Within GGA-PBEsol, Sc$_3$TiN$_4$ [Pm$\bar{3}$m, No. 221] is found to have a speed of sound (shear waves, polycrystal) of 6.270 km s⁻¹ and a Debye temperature Θ$_D$ from the average sound velocity of 936.2 K.
Cu [Fm-3m] (+2% uniaxial strain along [111]) was studied in GGA-PBE, where its electronic DOS in a window of about ±0.2 eV centered on the Fermi energy equals 0.294 states/eV per atom, its ⟨v$_F$⟩ equals 11.24 10⁵ m/s, its direction-averaged Drude plasma frequency equals 9.050 eV, its ab-plane unscreened plasma frequency equals 9.064 eV, its unscreened plasma frequency along c equals 9.022 eV and its orientationally averaged ρλ figure of merit equals 6.801 10⁻¹⁶ Ω m². In the lab, unstrained Cu (Fm-3m) shows a plasma energy of 8.76 eV (Drude fit to optical data), a plasma energy of 8.8 eV (Drude fit to optical data) and a plasma energy of 9.3 eV (optical constants).
Within MACE-MPA-0 (machine-learned potential), BaLi5 [P6/mmm] is found to have a minimum optical phonon frequency ω$_{min}$ at the Γ point (imaginary modes negative) of 77.49 cm⁻¹.
Within r2SCAN meta-GGA, ScYAlN$_3$ [P3m1, No. 156] is found to have an average volume per atom of 11.4 Å^3/atom.